Q: What does HSE12s give for Sr$_2$Zn$_2$Sb$_2$O (P6$_3$/mmc, #194)?
A: The calculated E$_{gap}$ is 1.10 eV.

Q: What does r2SCAN+rVV10 give for zinc thioaluminate (R-3m, #166)?
A: The calculated E$_{gap}$ is 1.85 eV.
As measured, ZnAl2S4 (Fd-3m) has a band gap of 3.5 eV (single crystal, 300 K, optical absorption edge).

Task: estimate the MS-B86bl result for MgHf$_4$InN$_2$ (P-6m2, #187).
Answer: calculated E$_{gap}$ 0.00 eV

Q: What does HSE06 give for Sc3Se2SF3 (R32)?
A: The calculated E$_{gap}$ is 1.97 eV.

Q: What does M08-SO give for TiSi$_3$C$_4$ (Amm2, #38) (-1% isotropic strain within the (001) plane)?
A: The calculated E$_{gap}$ is 4.79 eV.

Q: What does GW (G0W0@HSE06) give for hafnium silicate (P6$_3$mc, #186) (with the lattice vectors of TiSiO$_4$)?
A: The calculated E$_{gap}$ is 7.65 eV.
As measured, unstrained HfSiO4 (amorphous) has a band gap of 6.0 eV.

Task: estimate the HSE06 result for In$_3$GaAlN$_5$ (R3m, #160).
Answer: calculated E$_{gap}$ 1.30 eV

Task: estimate the GGA-PBEsol result for NaPd2 (Fd-3m).
Answer: calculated E$_{gap}$ 0.00 eV

Q: What does evGW@r2SCAN give for Ba3Sc2Cu2O5S2 (I4/mmm) (-0.75% uniaxial strain along [001])?
A: The calculated E$_{gap}$ is 3.18 eV.
When unstrained Ba3Sc2Cu2O5S2 (I4/mmm) is measured, the band gap is 3.24 eV (powder, diffuse reflectance).

Q: What does HSE06 give for In$_3$Ti$_3$AlAs$_7$ (R3m, #160)?
A: The calculated E$_{gap}$ is 0.00 eV.

Q: What does HISS give for InPS$_3$Se (P1, #1)?
A: The calculated E$_{gap}$ is 3.60 eV.

Q: What does HSE06 give for PbSi$_5$C$_6$ (Pmm2, #25)?
A: The calculated E$_{gap}$ is 1.50 eV.

Task: estimate the GGA-PBEsol result for BeCu$_2$SiS$_4$ (I-42m, #121) (+1% isotropic strain within the (100) plane).
Answer: calculated E$_{gap}$ 1.45 eV

Q: What does rVV10 give for HgTlF$_6$ (P-1, #2)?
A: The calculated E$_{gap}$ is 0.00 eV.

Q: What does HISS give for InAl$_4$N$_2$As$_3$ (R3m, #160)?
A: The calculated E$_{gap}$ is 0.00 eV.

Q: What does HSE06 give for ZnPt$_2$In (Pmm2, #25) (+0.5% isotropic strain within the (010) plane)?
A: The calculated E$_{gap}$ is 0.00 eV.

Task: estimate the HSE06 result for MgLiVO$_4$ (Cmcm, #63).
Answer: calculated E$_{gap}$ 5.23 eV
As measured, it has a band gap of 3.43 eV (powder, UV-Vis diffuse reflectance).

Q: What does PBEsol+DMFT give for half-Heusler VCoSn?
A: The calculated E$_{gap}$ is 0.50 eV.

Q: What does HSE06 give for In$_2$AlP$_2$As (I-4m2, #119) (with the lattice vectors of Ga$_2$AlP$_2$As)?
A: The calculated E$_{gap}$ is 1.85 eV.

Q: What does SOGGA11 give for Zr$_5$Sn (Cmmm, #65)?
A: The calculated E$_{gap}$ is 0.00 eV.

Q: What does SCAN give for Rh$_2$In$_3$ (P-3m1, #164) (-2.4% strain along the [0001] axis, no transverse cell relaxation)?
A: The calculated E$_{gap}$ is 0.00 eV.

Task: estimate the WC result for ordered AlAs$_{0.5}$Sb$_{0.5}$ (P3m1, #156).
Answer: calculated E$_{gap}$ 0.26 eV

Q: What does vdW-DF3-opt1 give for Ti$_6$GaO (R-3, #148)?
A: The calculated E$_{gap}$ is 0.00 eV.

Q: What does WC give for Sr$_3$PdAl$_3$Ge$_2$ (P-62m, #189)?
A: The calculated E$_{gap}$ is 0.00 eV.

Q: What does mBEEF give for SrAu2In5 (C2/m)?
A: The calculated E$_{gap}$ is 0.00 eV.

Q: What does evGW@r2SCAN give for BaHfSb$_2$O$_8$ (C2/m, #12) (with the lattice vectors of BaHfAs$_2$O$_8$)?
A: The calculated E$_{gap}$ is 5.31 eV.

Task: estimate the HSE06 result for Cu$_2$AgSbTe$_4$ (C2/m, #12).
Answer: calculated E$_{gap}$ 0.00 eV

Q: What does HSE06 give for CaSn$_2$Se$_3$ (Immm, #71)?
A: The calculated E$_{gap}$ is 0.81 eV.

Task: estimate the HSE06 result for Y$_2$ScRh$_3$ (P4/mmm, #123).
Answer: calculated E$_{gap}$ 0.00 eV

Task: estimate the PBEsol+D3(BJ) result for MgZnSn$_2$P$_3$Sb (P1, #1).
Answer: calculated E$_{gap}$ 0.57 eV

Q: What does HSE06 give for Zn2Al2O5 (Ima2)?
A: The calculated E$_{gap}$ is 3.95 eV.

Q: What does r²SCAN give for Mg$_2$Sn$_3$S$_5$ (R-3m, #166)?
A: The calculated E$_{gap}$ is 0.00 eV.